{"compound": "triclinic C₃₀H₁₅IN₉", "space_group": "P1, No. 1", "system": "P = 4 GPa", "method": "PBEsol+D3(BJ)", "net magnetization [μ_B/atom]": 0.0}
{"compound": "tetragonal BaLaFeHfO₆", "space_group": "I-4, No. 82", "method": "HSE06 hybrid DFT", "remark": "not the ground state", "net magnetization [μ_B/atom]": 0.5}
{"compound": "hexagonal MoCu₃Co₂", "space_group": "P-6m2, No. 187", "method": "DFT (PBEsol)", "net magnetization [μ_B/atom]": 0.6}
{"compound": "L12 PtNi3", "space_group": "Pm-3m", "system": "+1.5% uniaxial strain along [110]", "measured": "unstrained PtNi3 (Cu3Au type (L1_2), ordered, Pm-3m): saturation moment per atom = 0.38 μB (annealed, ordered; extrapolated to 0 K)", "method": "optPBE-vdW", "net magnetization [μ_B/atom]": 0.6}
{"compound": "trippkeite (CuAs₂O₄)", "system": "(110) biaxial strain, ε = +1.5%", "measured": "CuAs2O4 (P42/mbc): net moment = 0.15 μB/atom (at 1.85 K, by SQUID magnetometry, on randomly oriented crystals)", "method": "rev-vdW-DF2", "net magnetization [μ_B/atom]": 0.1}
{"compound": "La2CrCu3P4", "space_group": "P-4m2", "method": "r²SCAN+SOC", "net magnetization [μ_B/atom]": 0.5}
{"compound": "orthorhombic Co₅Si₃", "space_group": "Cmmm, No. 65", "method": "v2-sregTM", "net magnetization [μ_B/atom]": 0.1}
{"compound": "fct CoPt", "system": "moments aligned in the same direction", "measured": "CoPt (P4/mmm): net moment = 1.2 μB/atom", "method": "DFT-LDA", "net magnetization [μ_B/atom]": 1.0}
{"compound": "orthorhombic Ni₃Fe₂Co₂", "space_group": "Imm2, No. 44", "method": "r2SCAN meta-GGA", "net magnetization [μ_B/atom]": 1.6}
{"compound": "monoclinic SrMnCl₄", "space_group": "P2/m, No. 10", "system": "fixed CaMnCl₄ cell", "method": "HSE06 hybrid DFT", "net magnetization [μ_B/atom]": 0.8}
{"compound": "Pd9NiIn2", "space_group": "P4/mmm", "method": "r2SCAN meta-GGA", "net magnetization [μ_B/atom]": 0.2}
{"compound": "orthorhombic Ru₃Co₂Rh₃", "space_group": "Pmm2, No. 25", "system": "shear strain of +3% between the [010] and [001] directions", "method": "r2SCAN meta-GGA", "net magnetization [μ_B/atom]": 0.6}
{"compound": "tetragonal PuAsTe", "space_group": "P4/nmm, No. 129", "method": "HSE06 hybrid DFT", "net magnetization [μ_B/atom]": 1.6}
{"compound": "trigonal Gd₂CN₂O₂", "space_group": "P-3m1, No. 164", "method": "r2SCAN meta-GGA", "net magnetization [μ_B/atom]": 2.0}
{"compound": "tetragonal RaCr₂Bi₂", "space_group": "I4/mmm, No. 139", "system": "(110) biaxial strain, ε = +2%", "method": "r2SCAN meta-GGA", "net magnetization [μ_B/atom]": 0.0}
{"compound": "hexagonal U₂NiZnSn₂", "space_group": "P-6m2, No. 187", "system": "+3% (0001) biaxial strain, out-of-plane dimension fixed", "method": "WC", "net magnetization [μ_B/atom]": 0.9}